SevenNet-0 (machine-learned potential) gives NbRh2Cu3Al2 in P3m1, No. 156 a lowest zone-centre optic mode frequency (negative when imaginary) of 63.63 cm^-1.

PBEsol gives La2Mn2O5 in Pbam, No. 55 (+3% shear, axes [001] and [010]) a highest spin magnetic moment among all atomic sites of 2.934 μ_B, a ΔE vs. the undeformed cell of 1.946 meV per atom and a shear stress of 1.721 GPa.

GFN1-xTB (tight binding) predicts that Pb4SSe2Te in R-3m, No. 166 (ordering with R3m symmetry, 40% of pairs unlike) has an energy relative to the R3m ordering with 20% unlike pairs of 1.209 meV per atom.

PET-OMat-S (machine-learned potential) gives PdNiSi in P4/nmm, No. 129 (remark: without LO-TO splitting) a top zone-centre optical mode of 414 cm^-1.

RPA@r2SCAN predicts that C49 titanium disilicide in Cmcm, No. 63 has a formation energy from the elements of -0.47 eV atom⁻¹. In the lab, TiSi2 (Fddd) shows a formation enthalpy of -0.591 eV/atom (solute-solvent drop calorimetry).

r2SCAN predicts that Mo3Co3Ru2 in Pmm2, No. 25 (remark: doubtful) has a density of electronic states g(E) within roughly 0.2 eV on either side of the Fermi level of 0.936 states/eV per atom.

HSE06 predicts that CuMoO4 (cupric molybdate) in C2/c, No. 15 (remark: doubtful) has a computed Eg of 2.45 eV.

v2-sregTM gives Fe7Ni2 in P-31m, No. 162 a computed Eg of 0.00 eV.

optB88-vdW predicts that Ba2GaO3Br in P4/nmm, No. 129 (same cell size and shape as Ba2InO3Br) has a mh* (harmonic average over directions) of 2.232 mₑ.

SevenNet-0 (machine-learned potential) predicts that Cs2NaYbCl6 in Fm-3m, No. 225 has a formation energy from the elements of -1.95 eV atom⁻¹.

PBEsol gives TiMoCo6 in Fm-3m a formation energy from the elements of -0.20 eV atom⁻¹.

SevenNet-l3i5 (machine-learned potential) gives Pb2TiBiSe6 in R-3, No. 148 (-2% equibiaxial strain in (0001)) a ΔE vs. the undeformed cell of 2.534 meV per atom and an average in-plane normal stress (+ tensile, − compressive) of -0.745 GPa.